| Crystal | Symmetry | Case | Theory | Volume [A^3/atom] | experiment |
|---|---|---|---|---|---|
| Ge5C3 | No. 6 | - | r2SCAN | 14.3 | - |
| D023 ZrAl3 | I4/mmm | at 6 GPa | PET-OMat-S (machine-learned potential) | 16.5 | ZrAl3 (I4/mmm) at ambient pressure: volume = 17.34 Å³/atom (diffraction) |
| lanthanum hexaboride | No. 221 | at 4 GPa | PBEsol | 9.9 | LaB6 (Pm-3m) at ambient pressure: volume = 10.26 Å³/atom (diffraction) |
| La2FeAlO6 | No. 123 | at 20 GPa | PET-OMat-S (machine-learned potential) | 10.3 | - |
| In3Al3AsSb5 | No. 6 | - | PBEsol | 30.7 | - |
| SrScFeMnO6 | No. 146 | - | PET-OMat-S (machine-learned potential) | 11.5 | - |
| Sn5CdO6 | No. 99 | - | rev-vdW-DF2 | 18.1 | - |
| W3MoS8 | P-6m2 | - | r2SCAN+D3(BJ) | 17.9 | - |